Task: estimate the r2SCAN meta-GGA result for Ca10O25V6 (space group P-6).
Answer: Kurtz–Perry effective second-harmonic generation coefficient d_KP 1.06 pm/V, maximum second-order NLO coefficient d for co-polarized fundamental and SH waves 1.54 pm/V and Miller's ratio 0.081 pm/V

Task: estimate the r2SCAN meta-GGA result for F3Mg3N (space group Pm-3m).
Answer: one-dimensional rms displacement of Mg atoms at 298 K 0.072 Å, one-dimensional rms displacement of N atoms at 298 K 0.062 Å and one-dimensional rms displacement of F atoms at 298 K 0.090 Å

Task: estimate the r2SCAN meta-GGA result for KMnP (space group P4/nmm).
Answer: mean atomic volume 22.8 Å3/atom
Experiment gives it a volume of 23.36 Å³/atom (diffraction).

Task: estimate the r2SCAN + SOC result for hole carriers in Al4BaO7 (space group Pnma) (remark: The holes are so heavy that they may hop rather than move in bands, which the calculation assumes).
Answer: Seebeck coefficient S at T = 900 K and doping concentration 1e+18 cm⁻³ 854 μV/K, Seebeck coefficient S at T = 900 K and doping concentration 1e+19 cm⁻³ 656 μV/K, Seebeck coefficient S at T = 900 K and doping concentration 1e+20 cm⁻³ 457 μV/K and Seebeck coefficient S at T = 900 K and doping concentration 1e+21 cm⁻³ 258 μV/K

Task: estimate the r2SCAN+U result for BaNiO6Te (space group P312) (temp. 600 K).
Answer: median mean free path Λ of thermal energy carriers 11 nm, median v_g (heat carriers) 2.7 km s⁻¹ and thermal-conductivity-weighted median phonon lifetime 5.1 ps

Q: What does r2SCAN meta-GGA give for AgPdP2O7 (space group C2) (remark: has imaginary modes; may be too low, without LO-TO splitting)?
A: The phonon cut-off frequency ν_max is 1120 1/cm.

Q: What does r2SCAN meta-GGA give for NbO2 (space group P21/c) (temp. 600 K)?
A: The lattice thermal conductivity κ_L is 4.5 W/(m K), the isotope-pure lattice thermal conductivity (LTC) is 4.5 W/(m K), the κ_lat (grain size 100 nm) is 3.8 W/(m K), the thermal diffusivity due to phonons is 1.4 mm²/s, the volumetric specific heat at constant volume is 3.27 MJ/(m³ K) and the heat-capacity-weighted anharmonic linewidth (% of frequency) is 4.4.

Q: What does r2SCAN meta-GGA give for Ti3P-type Nb3Si?
A: The phonon cut-off frequency ν_max is 416 1/cm, the average phonon frequency is 219 1/cm, the Debye temp. (from avg. phonon frequency) is 420 K, the maximum phonon gap is 89 1/cm, the ZPVE is 40.7 meV/atom and the constant-volume specific heat (Cv, 298 K) is 0.292 kJ/(kg K).
Experiment gives Nb3Si (A15, Pm-3n) a Debye temperature of 310 K.

Q: What does r2SCAN meta-GGA give for ErNaO2 (space group R-3m) (temp. 600 K)?
A: The κ-weighted median phonon group velocity for transport along the most conductive direction is 2.6 km s⁻¹ and the median phonon lifetime (heat-carrying modes, κ_max direction) is 3.5 ps.

Q: What does r2SCAN+U give for B6MnO18Sr6Y (space group P-1)?
A: The phonon cut-off frequency ν_max is 1359 1/cm, the maximum ω_LO(Γ) is 1355 1/cm, the average phonon frequency is 470 1/cm, the Debye temp. (from avg. phonon frequency) is 902 K, the maximum phonon gap is 215 1/cm and the ZPVE is 87.4 meV/atom.

Q: What does r2SCAN meta-GGA give for GdO2 (space group C2/m) (temp. 300 K)?
A: The lattice thermal conductivity along the a axis is 13 W/(m K), the lattice thermal conductivity along the b axis is 13 W/(m K) and the c-axis phonon thermal conductivity k_ph is 10 W/(m K).

Q: What does r2SCAN+U give for C-type VP3O9 (space group Cc)?
A: The shortest P–O bond length is 1.48 Å and the shortest V–O bond length is 1.97 Å.

Task: estimate the r2SCAN meta-GGA result for B4Ba5F2O12Zn2 (space group C2/c).
Answer: average on-site force constant of Ba 101 N/m, average on-site force constant of Zn 204 N/m, average on-site force constant of B 609 N/m, average on-site force constant of O 294 N/m and average on-site force constant of F 64 N/m

Task: estimate the r2SCAN meta-GGA result for AsAuGe (space group C2).
Answer: ⟨ε_static⟩ 27.1, mean energy ⟨ħω⟩ of the polar phonon modes 15 meV and mean phonon energy 20 meV

Q: What does r2SCAN+U give for NiO12Ru2Sr6 (space group C2/m) (temp. 300 K)?
A: The frequency at which the normalised accumulated lattice thermal conductivity for 100 nm crystallites reaches 50% is 69 1/cm and the frequency at which the normalised accumulated lattice thermal conductivity for 100 nm crystallites reaches 90% is 288 1/cm.

Q: What does r2SCAN meta-GGA give for Ge6Rh4Y (space group I-42m)?
A: The maximum phonon energy is 37 meV.